DFT results

Task: estimate the SevenNet-0 (machine-learned potential) result for V$_{4}$CoNi$_{3}$Si$_{4}$ (vanadium cobalt nickel silicide) [Pmm2] (remark: without LO-TO splitting).
Answer: maximum zone-center phonon frequency (no LO-TO splitting) 382 cm-1

Task: estimate the r²SCAN+D3(BJ) result for C2H6N10S2 [P-1] (at 6 GPa) (remark: without LO-TO splitting).
Answer: maximum zone-center phonon frequency (no LO-TO splitting) 3189 cm-1

Task: estimate the DFT-PBEsol result for YHgPb intermetallic [P6$_{3}$mc] (remark: without LO-TO splitting).
Answer: maximum zone-center phonon frequency (no LO-TO splitting) 165 cm-1

Q: What does DFT-HSE06 give for Au$_{2}$Pb$_{3}$ intermetallic [P6$_{3}$/mmc] (remark: without LO-TO splitting)?
A: The maximum zone-center phonon frequency (no LO-TO splitting) is 103 cm-1.

Q: What does SevenNet-l3i5 (machine-learned potential) give for Ag4InBi [F-43m] (remark: without LO-TO splitting)?
A: The maximum zone-center phonon frequency (no LO-TO splitting) is 197 cm-1.

Q: What does PET-OMat-S (machine-learned potential) give for CoPdAs [F-43m] (remark: without LO-TO splitting)?
A: The maximum zone-center phonon frequency (no LO-TO splitting) is 222 cm-1.

Task: estimate the MACE-MPA-0 (machine-learned potential) result for Sc4La4Sb3As [Amm2] (remark: without LO-TO splitting).
Answer: maximum zone-center phonon frequency (no LO-TO splitting) 214 cm-1

Q: What does DFT-PBEsol give for V4C2GaSn [P-6m2] (remark: without LO-TO splitting)?
A: The maximum zone-center phonon frequency (no LO-TO splitting) is 698 cm-1.

Task: estimate the DFT-PBEsol result for Ni$_{6}$CuAgGa$_{4}$ intermetallic [I4/mmm] (remark: without LO-TO splitting).
Answer: maximum zone-center phonon frequency (no LO-TO splitting) 263 cm-1

Q: What does PET-OMAD-S (machine-learned potential) give for MgHg2Zn2Se5 [I-4m2] (remark: without LO-TO splitting)?
A: The maximum zone-center phonon frequency (no LO-TO splitting) is 308 cm-1.

Q: What does EAM (force field) give for Ta4Au [I4/m] (remark: doubtful: it relaxed to a cell whose proportions differ from the given one's by over 8%; without LO-TO splitting)?
A: The maximum zone-center phonon frequency (no LO-TO splitting) is 151 cm-1.

Q: What does optB88-vdW give for In2PAs [P-4m2] (remark: without LO-TO splitting)?
A: The maximum zone-center phonon frequency (no LO-TO splitting) is 301 cm-1.

Task: estimate the DFT-PBEsol result for Ta$_{3}$Pd$_{2}$PtIn$_{3}$ intermetallic [P$\bar{6}$2m] (remark: without LO-TO splitting).
Answer: maximum zone-center phonon frequency (no LO-TO splitting) 202 cm-1

Q: What does DFT-r2SCAN give for Ag$_{2}$CuAl intermetallic [P4/mmm] (remark: without LO-TO splitting)?
A: The maximum zone-center phonon frequency (no LO-TO splitting) is 252 cm-1.

Task: estimate the EAM (force field) result for TiMoCo$_{10}$ intermetallic [R$\bar{3}$] (remark: without LO-TO splitting).
Answer: maximum zone-center phonon frequency (no LO-TO splitting) 330 cm-1

Task: estimate the r²SCAN+D3(BJ) result for C$_{2}$H$_{2}$N$_{6}$O$_{4}$ [P2$_{1}$/c] (at p = 1.5 GPa) (remark: without LO-TO splitting).
Answer: maximum zone-center phonon frequency (no LO-TO splitting) 3204 cm-1

Task: estimate the PET-OMat-S (machine-learned potential) result for SnGeSSe [Pmmn] (remark: without LO-TO splitting).
Answer: maximum zone-center phonon frequency (no LO-TO splitting) 223 cm-1

In the lab, HfSiO4 (I41/amd) shows a highest zone-centre phonon of 1022 cm⁻¹ (powder, Raman spectroscopy).
Q: What does SevenNet-l3i5 (machine-learned potential) give for HfSiO$_{4}$ [F$\bar{4}$3m] (remark: without LO-TO splitting)?
A: The maximum zone-center phonon frequency (no LO-TO splitting) is 1053 cm-1.

When SnO2 (P42/mnm) is measured, the highest zone-centre phonon is 776 cm⁻¹ (rutile, B2g Raman).
Task: estimate the DFT-PBEsol result for rutile SnO2 [P42/mnm] (remark: without LO-TO splitting).
Answer: maximum zone-center phonon frequency (no LO-TO splitting) 733 cm-1

Task: estimate the PET-OMat-S (machine-learned potential) result for Ti2TaFe [I4/mmm] (remark: without LO-TO splitting).
Answer: maximum zone-center phonon frequency (no LO-TO splitting) 274 cm-1

Task: estimate the r²SCAN+rVV10 result for Hg8Te3Se5 [Cm] (remark: without LO-TO splitting).
Answer: maximum zone-center phonon frequency (no LO-TO splitting) 239 cm-1

Q: What does N12 give for LiBa$_{2}$AgAs$_{2}$ (lithium barium silver arsenide) [P$\bar{6}$m2] (remark: without LO-TO splitting)?
A: The maximum zone-center phonon frequency (no LO-TO splitting) is 328 cm-1.

Task: estimate the MACE-MPA-0 (machine-learned potential) result for YMnRuGe$_{2}$ (yttrium manganese ruthenium germanide) [I$\bar{4}$m2] (remark: without LO-TO splitting).
Answer: maximum zone-center phonon frequency (no LO-TO splitting) 249 cm-1

Q: What does SevenNet-0+D3(BJ) (machine-learned potential) give for Mg$_{2}$InSbO$_{6}$ [R3] (remark: without LO-TO splitting)?
A: The maximum zone-center phonon frequency (no LO-TO splitting) is 681 cm-1.

Task: estimate the EAM (force field) result for Co$_{3}$Pt$_{5}$ intermetallic [P4/mmm] (remark: without LO-TO splitting).
Answer: maximum zone-center phonon frequency (no LO-TO splitting) 240 cm-1

Task: estimate the PET-OMat-S (machine-learned potential) result for RuRh$_{3}$Co$_{2}$ intermetallic [P3m1] (remark: without LO-TO splitting).
Answer: maximum zone-center phonon frequency (no LO-TO splitting) 254 cm-1

Q: What does PET-OMAD-S (machine-learned potential) give for ZnScAlTe$_{4}$ (zinc scandium aluminum telluride) [I$\bar{4}$] (remark: without LO-TO splitting)?
A: The maximum zone-center phonon frequency (no LO-TO splitting) is 305 cm-1.

Task: estimate the SevenNet-l3i5 (machine-learned potential) result for MnGeO3 [R32] (remark: not the ground state; without LO-TO splitting).
Answer: maximum zone-center phonon frequency (no LO-TO splitting) 668 cm-1

Q: What does DFT-PBEsol give for MgIn$_{2}$ZrN$_{4}$ (magnesium indium zirconium nitride) [Pmm2] (remark: without LO-TO splitting)?
A: The maximum zone-center phonon frequency (no LO-TO splitting) is 644 cm-1.

Q: What does PET-OMat-S (machine-learned potential) give for Pd$_{6}$S (palladium sulfide) [R$\bar{3}$m] (remark: without LO-TO splitting)?
A: The maximum zone-center phonon frequency (no LO-TO splitting) is 228 cm-1.

Task: estimate the SevenNet-l3i5 (machine-learned potential) result for FeGe$_{4}$S$_{2}$Te$_{3}$ [Cm] (remark: without LO-TO splitting).
Answer: maximum zone-center phonon frequency (no LO-TO splitting) 232 cm-1

Task: estimate the SevenNet-l3i5 (machine-learned potential) result for Lu$_{3}$SbO$_{3}$ [C2/m] (remark: without LO-TO splitting).
Answer: maximum zone-center phonon frequency (no LO-TO splitting) 488 cm-1